Computed values

h-holmium manganite by r2SCANh (remark: 4f moments left out) => spin moment of Mn 3.22 μB [experiment: ordered moment 3.5 μB (hexagonal YMnO3 type, for Mn, neutron diffraction)]
tetragonal MnSn2 (manganese distannide) in I4/mcm, #140 by r2SCAN+rVV10 => spin moment of Mn 3.51 μB [experiment: ordered moment 2.33 μB (for Mn, neutron diffraction)]
perovskite sodium manganese trifluoride by rVV10 => spin moment of Mn 4.12 μB
half-Heusler MnNiSb in F-43m by vdW-DF3-opt2 => spin moment of Mn 3.57 μB, spin moment of Ni 0.30 μB [experiment: ordered moment 3.79 μB (for Mn, at 15 K, by polarised neutron scattering), ordered moment 0.19 μB (for Ni, 15 K, polarized neutron scattering)]
zinc-blende manganese(II) sulfide by rev-vdW-DF2 => spin moment of Mn 3.76 μB [experiment: ordered moment 5 μB (β, for Mn, 4.7 K)]
tetragonal Mn15Si26 in I-42d, #122 by GGA-PBEsol => spin moment of Mn 0.00 μB
tetragonal Mn3Ta2O8 in I4_1/a, #88 by MS2 => spin moment of Mn 4.15 μB
rhombohedral MnPSe3 (manganese phosphorus triselenide) in R-3, #148 by GGA-PBE => spin moment of Mn 4.21 μB [experiment: ordered moment 4.666 μB (layered rhombohedral, powder, for Mn, 15 K, neutron magnetic PDF)]